Simulation summary

Crystal & Space group & observed & Functional & Remark & Formation energy [eV per atom] \\
\hline
NbZr2Se3Te2S & Cm & - & SevenNet-0 (machine-learned potential) & doubtful: it includes the strain energy of another functional's geometry & -1.04 \\
NaBiPb$_2$O$_6$ & C2/m & - & MACE-MPA-0 (machine-learned potential) & - & -1.16 \\
Bi2O2Se & I4/mmm & formation enthalpy -437.7 kJ/mol (298 K, temperature dependence of measured decomposition pressure) & RPA@r2SCAN & - & -1.07 \\
NaK$_3$ZrSe$_2$S$_2$ & Cmm2 & - & DFT-LDA & - & -1.18 \\
ordered Mg$_{0.4}$Hg$_{0.2}$Zn$_{0.4}$Te & I$\bar{4}$m2 & - & PET-OMat-S+D3(BJ) (machine-learned potential) & - & -0.48 \\
Na$_2$Li$_2$CaBi$_2$ & R$\bar{3}$m & - & r2SCAN+SOC & - & -0.69 \\
TaMoSi & Pnma & - & GGA-PBEsol & - & -0.50 \\
Pd3Al2Sn3 & R-3m & - & GGA-PBEsol & - & -0.26 \\